Simulation summary

Experimentally, bulk SnAg2Se3 (phase not stated) has a band gap of 0.81 eV (293 K, photoelectric measurements). When orthorhombic SnAg$_{2}$Se$_{3}$(010) (space group Fdd2) (t$_{film}$ = 6.4 Å) is calculated with HSE06, the computed bandgap is 0.74 eV.

When cubic CoRhHfSc(110) (space group F$\bar{4}$3m) (t$_{film}$ = 6.7 Å) is calculated with PBEsol, the computed bandgap is 0.00 eV.

We ran HSEsol on Ti6CrMn3Ir2 (space group Amm2) and found that its computed bandgap is 0.00 eV.

We ran HSE06 on a 2D slab of orthorhombic SnMgO$_{2}$ (space group Pmm2) (1 monolayer) and found that its computed bandgap is 3.21 eV.

Experiment gives Bi2S3 (orthorhombic, Pnma) a band gap of 1.3 eV. We ran r2SCAN+D4 on Bi2S3 (space group R-3c) and found that its computed bandgap is 1.24 eV.

When orthorhombic yttrium nickelate perovskite(001) (t$_{film}$ = 5.1 Å) is calculated with r2SCAN, the computed bandgap is 0.45 eV.

We ran HSE12 on rhombohedral VZnLa$_{2}$O$_{6}$ (space group R$\bar{3}$) and found that its computed bandgap is 3.58 eV.

We ran HISS on a sheet of AsSeCl (space group P63mc) (2 layers) and found that its computed bandgap is 1.11 eV.

When tetragonal Nb$_{2}$TaSi$_{2}$(100) (space group P4/mbm) (t$_{film}$ = 13.4 Å) is calculated with HSE06, the computed bandgap is 0.00 eV.

We ran HSE06 on orthorhombic CdCa$_{2}$Sb$_{2}$(010) (space group Pnma) (t$_{film}$ = 4.6 Å) and found that its computed bandgap is 1.21 eV.

When monoclinic Mo$_{2}$WNb$_{3}$ (space group Cm) is calculated with HISS, the computed bandgap is 0.00 eV.

We ran vdW-DF-cx on tetragonal AlZn$_{3}$La(100) (space group I4mm) (t$_{film}$ = 6.5 Å) and found that its computed bandgap is 0.00 eV.

We ran HISS on tetragonal Mo$_{5}$W$_{2}$Ta (space group P4$_{2}$/mmc) and found that its computed bandgap is 0.00 eV.

We ran HSE06+D3 on trigonal Ga$_{2}$Mg$_{2}$S$_{5}$ (space group P$\bar{3}$m1) and found that its computed bandgap is 2.44 eV.

When ZnSb2 (space group P21/c) is calculated with HSE06, the computed bandgap is 0.88 eV.

When cubic Ni$_{6}$BSn$_{2}$(111) (space group Fm$\bar{3}$m) (t$_{film}$ = 4.3 Å) is calculated with r2SCAN, the computed bandgap is 0.00 eV.

We ran HSE06 on tetragonal ordered Rb$_{0.8}$K$_{0.2}$F(100) (space group I4/m) (t$_{film}$ = 8.8 Å) and found that its computed bandgap is 6.31 eV.

We ran HISS on K2AuCoO4 (space group Amm2) and found that its computed bandgap is 4.40 eV.

When tetragonal Zn$_{4}$AuCa$_{5}$(110) (space group P4/mmm) (t$_{film}$ = 7.6 Å) is calculated with HSE06, the computed bandgap is 0.00 eV.

We ran PBEsol on a (001) film of MgZrN2 (about 11 Å thick ({11-20} on the underlying hexagonal axes), with Ca for the outermost Mg) and found that its computed bandgap is 1.42 eV.

When orthorhombic ordered Ga$_{0.4}$Al$_{0.6}$P$_{0.2}$As$_{0.8}$(010) (space group Imm2) (t$_{film}$ = 8.0 Å) is calculated with HSE06, the computed bandgap is 1.76 eV.

We ran PBEsol on Ca2MoO5 (space group C2) and found that its computed bandgap is 2.97 eV.

When hexagonal Mo$_{2}$NbTiN$_{4}$(11$\bar{2}$0) (space group P$\bar{6}$m2) (t$_{film}$ = 7.1 Å) is calculated with HISS, the computed bandgap is 0.00 eV.

When orthorhombic LiKO(110) (space group Cmce) (t$_{film}$ = 12.8 Å) is calculated with PBEsol+D3(BJ), the computed bandgap is 1.62 eV.

When trigonal In$_{2}$CAt$_{2}$ (space group P$\bar{3}$m1) is calculated with r2SCAN+D3(BJ), the computed bandgap is 0.00 eV.

We ran LDA on tetragonal ZrSc$_{2}$Mg$_{2}$(001) (space group I4/mmm) (t$_{film}$ = 11.0 Å) and found that its computed bandgap is 0.00 eV.

Measurements on SnTe (rock salt, Fm-3m) find a band gap of 0.18 eV. We ran mBEEF on hexagonal tin(II) telluride (space group P6$_{3}$/mmc) and found that its computed bandgap is 0.00 eV.

When orthorhombic ordered Cd$_{0.4}$Zn$_{0.6}$S$_{0.4}$Se$_{0.6}$(100) (space group Imm2) (t$_{film}$ = 4.0 Å) is calculated with HISS, the computed bandgap is 3.40 eV.

We ran HISS on the (110) surface of MnFe2Ni (space group P4mm) (3.4 Å film) and found that its computed bandgap is 0.00 eV.

When the (010) surface of Ca3Ga4Al2 (space group C2/m) (4.4 Å film) is calculated with LDA, the computed bandgap is 0.00 eV.

When rhombohedral CsYSe$_{2}$ (space group R$\bar{3}$m) is calculated with HLE16, the computed bandgap is 2.67 eV.

When orthorhombic In$_{5}$Rh$_{6}$La (space group Cmmm) is calculated with r2SCAN, the computed bandgap is 0.00 eV.